Computed values

compound, space group, case, functional, remark, result, experimental value
β-lithium metatitanate, "C2/c, No. 15", temperature: 300, HSE06, -, "phonon thermal conductivity in the direction of highest conductivity at 300 K from HSE06 Boltzmann transport calculations 3.18 W/m·K; direction-averaged LTC in the isotopically pure limit at 300 K (phonon BTE at the HSE06 level) 2.73 W/m·K; 4ph share of the total scattering rate of heat-carrying phonons at 300 K (HSE06 phonon BTE) 27.8 %; phonon mean free path at 50% cumulative lattice thermal conductivity at 300 K (BTE, HSE06) 6.0 nm; lattice thermal conductivity along the a axis at 300 K from the Boltzmann transport equation with HSE06 2.92 W/m·K; lattice thermal conductivity along the b axis at 300 K from the Boltzmann transport equation with HSE06 3.18 W/m·K", "thermal conductivity = 3 W/(m K) (polycrystal, 300 K, laser flash diffusivity and heat capacity)"
ZnBeGe2N4, I-4, -, HSE06, -, phonon thermal conductivity in the direction of highest conductivity at 300 K from HSE06 Boltzmann transport calculations 59.18 W/m·K, -
AgIn2SbTe2, "I-4m2, No. 119", -, HSE06, -, phonon thermal conductivity in the direction of highest conductivity at 300 K from HSE06 Boltzmann transport calculations 3.53 W/m·K, -
Li3Ni5O10, "P-1, No. 2", temperature: 300, HSE06, "without scattering by spins, k-mesh untested", "phonon thermal conductivity in the direction of highest conductivity at 300 K from HSE06 Boltzmann transport calculations 12.20 W/m·K; direction-averaged LTC in the isotopically pure limit at 300 K (phonon BTE at the HSE06 level) 7.73 W/m·K; lattice thermal conductivity along the a axis at 300 K from the Boltzmann transport equation with HSE06 10.93 W/m·K; lattice thermal conductivity along the b axis at 300 K from the Boltzmann transport equation with HSE06 3.91 W/m·K; component of the lattice thermal conductivity tensor along c at 300 K (DFT-HSE06, BTE) 5.34 W/m·K", -